First-principles data

Calculations on NbPt2 [No. 71] with r²SCAN+SOC yield a mean atomic volume of 15.8 A^3/atom. Measurements on NbPt2 (Immm) find a volume of 15.60 Å³/atom (diffraction).
Calculations on CrFe5Al4 [No. 123] with DFT (PBEsol) yield a mean atomic volume of 11.3 A^3/atom.
With N12, we obtain for Zr2Ni3 [No. 64] a mean atomic volume of 15.0 A^3/atom.
With DFT (r2SCAN), we obtain for NaYTl2Cl6 [R-3] a mean atomic volume of 29.2 A^3/atom.
With DFT (PBEsol), we obtain for Mg8RuRh3Ir2Au2 [No. 6] a mean atomic volume of 15.1 A^3/atom.
Calculations on Zr3TiSe8 [No. 164] with rev-vdW-DF2 yield a mean atomic volume of 24.3 A^3/atom.
Calculations on Y10FeNiTe8 [No. 83] with vdW-DF3-opt2 yield a mean atomic volume of 27.7 A^3/atom.
With PET-MAD-S 1.6 (machine-learned potential), we obtain for In2AlF6 [No. 12] a mean atomic volume of 13.8 A^3/atom.
With PET-OMAD-S (machine-learned potential), we obtain for IrRhZnAl [No. 216] a mean atomic volume of 13.2 A^3/atom.
With DFT (r2SCAN), we obtain for Zn2CdHgTe4 [I-42m] a mean atomic volume of 31.8 A^3/atom.
Calculations on Ti2V2Cu [No. 69] with PET-OMat-S (machine-learned potential) yield a mean atomic volume of 14.5 A^3/atom.
Calculations on HgPbSn4TeSSe4 [No. 65] with DFT (r2SCAN) yield a mean atomic volume of 27.5 A^3/atom.
Calculations on Na2LaYS4 [No. 10] with DFT (PBEsol) yield a mean atomic volume of 23.4 A^3/atom.
With DFT (r2SCAN), we obtain for MgCdTaPd9 [No. 139] a mean atomic volume of 15.5 A^3/atom.
With SevenNet-l3i5 (machine-learned potential), we obtain for Na2H4BO4Cl [P4/nmm] a mean atomic volume of 10.9 A^3/atom. Experimentally, it has a volume of 10.64 Å³/atom (diffraction).
Calculations on Mn5Fe2Ni3 [P4/mmm] with DFT (r2SCAN) (remark: doubtful: it relaxed to a cell whose proportions differ from the given one's by over 8%) yield a mean atomic volume of 12.7 A^3/atom.
With DFT (PBEsol), we obtain for MgYPt4Al2 [No. 166] a mean atomic volume of 16.7 A^3/atom.
Calculations on Ba3Sr2Nb4O15 [No. 156] with MACE-MPA-0 (machine-learned potential) yield a mean atomic volume of 14.6 A^3/atom.
With DFT (PBEsol), we obtain for Mg3PtAl3Ge2 [P-62m] a mean atomic volume of 17.5 A^3/atom.
Calculations on BaSn2Ge2 [No. 139] with PET-OMat-S (machine-learned potential) yield a mean atomic volume of 29.5 A^3/atom.
Calculations on Tl2TeCl4Br2 [I4/m] with DFT (PBEsol) yield a mean atomic volume of 29.3 A^3/atom.
With PET-OMat-S (machine-learned potential), we obtain for SrMgGa [No. 62] a mean atomic volume of 27.9 A^3/atom.
Calculations on Tl2HgSe2 [No. 55] with DFT (LDA) yield a mean atomic volume of 27.0 A^3/atom.
Calculations on RuCuO4 [No. 14] with DFT (PBEsol) yield a mean atomic volume of 10.0 A^3/atom.
With DFT (PBEsol), we obtain for Al2SeSTe [No. 9] (remark: doubtful: two programs disagree under PBEsol) a mean atomic volume of 26.4 A^3/atom.
With r²SCAN+SOC, we obtain for CaTi2Ga4 [No. 139] a mean atomic volume of 17.7 A^3/atom.
With PET-MAD-S 1.6 (machine-learned potential), we obtain for CdHgSeTe [No. 160] a mean atomic volume of 32.4 A^3/atom.
Calculations on BaSr2Sc2O6 [I4/mmm] with rigid-ion Morse (force field) yield a mean atomic volume of 16.2 A^3/atom.
With rigid-ion Morse (force field), we obtain for SnSiO4 [No. 47] a mean atomic volume of 10.2 A^3/atom.
Calculations on Cs2SrZn2Se4 [No. 12] with PET-OMAD-S (machine-learned potential) yield a mean atomic volume of 30.1 A^3/atom.
With DFT (PBEsol), we obtain for Cs2SrMgBi2 [No. 115] a mean atomic volume of 42.6 A^3/atom.
With PET-OMat-S (machine-learned potential), we obtain for chalcopyrite ZnGeSb2 [I-42d] a mean atomic volume of 29.6 A^3/atom.